DFT results

compound & space group & case & method & remark & result & observed \\
\hline
Si$_2$GeSn & R3m, rhombohedral & - & PBE & - & atomic volume 24.8 A^3/atom & - \\
CdZnSSe & P3m1 & on the lattice of HgZnSSe & PBEsol & - & elastic stiffness c33 107.1 GPa; elastic stiffness c44 18.66 GPa; ν (Hill average) 0.333; isotropic aggregate V$_P$ 4.201 km s⁻¹; polycrystalline transverse sound velocity 2.101 km s⁻¹; Debye temperature Θ$_D$ from the average sound velocity 243.5 K & - \\
ZrWN$_2$ & P$\bar{6}$, hexagonal & -2% biaxial strain parallel to (0001) & PET-OMat-S (machine-learned potential) & - & atomic volume 11.6 A^3/atom & - \\
LiPrTl$_2$ & R$\bar{3}$m, rhombohedral & -3.6% biaxial strain parallel to (10$\bar{1}$0) & MACE-MPA-0 (machine-learned potential) & - & total energy per atom referenced to zero strain 9.008 meV per atom; mean in-plane normal stress in the tension-positive convention -0.939 GPa & - \\
CdZnS2 & P-4m2 & - & PBE+D3 & - & lowest q = 0 optical phonon frequency ν$_{opt}$ (minus sign if imaginary) 69.82 cm-1 & - \\
ScPb2TaO6 & Amm2 & +1% biaxial strain in the (001) plane & PET-OMat-S (machine-learned potential) & without LO-TO splitting & maximum zone-center phonon frequency (no LO-TO splitting) 700 cm-1 & unstrained ScPb2TaO6 (Fm-3m): highest zone-centre phonon = 830 cm⁻¹ (Raman scattering) \\
MgCaCl$_4$ & - & 2D sheet & PBE+D3(BJ) & doubtful; without LO-TO splitting & maximum zone-center phonon frequency (no LO-TO splitting) 385 cm-1 & - \\
AuCuIn$_8$ & C222, orthorhombic & -4.5% biaxial strain parallel to (001) & PBEsol & - & longest Cu–X distance (X = first-shell neighbor) 2.749 Å; out-of-plane strain ε$_⊥$ for the (001) orientation 6.329 % & - \\
KAgAlF$_5$ & Pmmm, orthorhombic & applied [001]–[100] shear of +1.12% & PBE+D3 & doubtful & directionally averaged hole effective mass (harmonic mean) 5.240 m_0 & - \\
BiTaS4 & Cmmm & - & MACE-MPA-0 (machine-learned potential) & - & E$_{form}$ -0.54 eV atom⁻¹ & - \\
La & Fm$\bar{3}$m, cubic & at a pressure of 8 GPa & PBE & - & near-Fermi-level density of states (DOS, window half-width ≈ 0.2 eV) 1.615 states/eV per atom; average v$_F$ 5.361 10⁵ m/s & - \\
rock-salt RbF & Fm$\bar{3}$m, cubic & -1% biaxial strain parallel to (110) & PBE & - & lowest q = 0 optical phonon frequency ν$_{opt}$ (minus sign if imaginary) 131.8 cm-1 & - \\
AgF & Fm$\bar{3}$m, cubic & lattice parameters set to NaF values & BLYP & - & average v$_F$ 2.196 10⁵ m/s; elastic stiffness c11 228.4 GPa; elastic stiffness c12 118.5 GPa; elastic stiffness c44 -13.78 GPa & - \\
InGa$_3$Se$_4$ & P3m1, trigonal & - & PBE+D3(BJ) & - & E$_{form}$ -0.52 eV atom⁻¹ & - \\
ScPb2SbO6 & P4/mmm & -3% uniaxial strain along [110], other dimensions held & optB88-vdW & - & electron effective mass m* 0.29 m_0 & - \\
SnS & - & 2D sheet & PBE+D3(BJ) & - & CBM depth below vacuum 3.54 eV & - \\
Sc$_2$Ni$_2$Sn & P4/mbm, tetragonal & +1.5% uniaxial deformation along [001] & PW91 & - & near-Fermi-level density of states (DOS, window half-width ≈ 0.2 eV) 0.719 states/eV per atom & - \\
Mo$_3$IrPt$_2$Si$_3$ & P3m1, trigonal & - & PBE & - & near-Fermi-level density of states (DOS, window half-width ≈ 0.2 eV) 0.429 states/eV per atom & - \\
Cu$_4$ICl$_3$ & P$\bar{4}$3m, cubic & - & PBEsol & - & atomic volume 20.6 A^3/atom & - \\
Pt$_3$NiSi$_4$ & Pm, monoclinic & -1.5% biaxial strain parallel to (001) & PBE & - & atomic volume 14.4 A^3/atom & - \\
Hf$_2$Si$_2$PI & P4mm, tetragonal & - & SevenNet-0 (machine-learned potential) & doubtful: it relaxed to a cell whose proportions differ from the given one's by over 8%; without LO-TO splitting & maximum zone-center phonon frequency (no LO-TO splitting) 339 cm-1 & - \\
fergusonite LaNbO$_4$ & C2/c, monoclinic & +0.5% biaxial strain parallel to (010) & PBEsol & - & atomic volume 13.7 A^3/atom & unstrained LaNbO4 (C2/c): volume = 13.95 Å³/atom (diffraction) \\
VWCN & R3m, rhombohedral & - & PBEsol & - & atomic volume 9.6 A^3/atom & - \\
AlFe2Si & Fm-3m & - & PBEsol & - & near-Fermi-level density of states (DOS, window half-width ≈ 0.2 eV) 0.767 states/eV per atom; average v$_F$ 3.241 10⁵ m/s; directionally averaged bare plasma frequency 5.265 eV; ρ$_{0λ}$ averaged over transport directions 7.445 10⁻¹⁶ Ω m² & - \\
LuNbO$_4$ & P$\bar{4}$m2, tetragonal & - & AM05 & - & directionally averaged hole effective mass (harmonic mean) 1.464 m_0 & - \\
YGa$_2$Al$_2$N$_5$ & Cm, monoclinic & - & PET-OMAD-S+D3(BJ) (machine-learned potential) & - & Voigt–Reuss–Hill shear modulus 143.9 GPa; E$_{VRH}$ 350.3 GPa; ν (Hill average) 0.217; isotropic aggregate V$_P$ 8.171 km s⁻¹; polycrystalline transverse sound velocity 4.909 km s⁻¹; Debye temperature Θ$_D$ from the average sound velocity 755.4 K & - \\
Ga$_3$PAsSb & P3m1, trigonal & - & r²SCAN0 & - & calculated direct gap E$_g$,dir 1.303 eV & - \\
GeSiN$_2$O & Cm, monoclinic & +3% uniaxial deformation along [010] & PBE & - & atomic volume 13.3 A^3/atom & - \\
InGaPAs & Cm, monoclinic & - & PBE & doubtful: the gap is so narrow that the bands may be crossed or inverted & calculated direct gap E$_g$,dir 0.083 eV & - \\
Sn$_4$Ge$_2$Se$_3$Te$_3$ & P3m1, trigonal & applied [0001]–[11$\bar{2}$0] shear of +4.5% & HSEsol & doubtful: the gap is so narrow that the bands may be crossed or inverted & calculated band gap 0.08 eV & - \\
ZrGe$_2$SiO$_8$ & C2, monoclinic & -3% biaxial strain parallel to (001) & PBEsol & - & unit-cell parameter a 7.183 Å; unit cell dimension b 7.127 Å; length of lattice vector c 7.453 Å; density ρ 3.417 g cm⁻³; nearest-neighbor distance averaged over all atoms 1.715 Å; distance from germanium to the closest atom in its first coordination shell 1.737 Å & - \\
orthorhombic SiS2 & Ibam & - & HSE06@PBE & - & calculated band gap 3.70 eV & - \\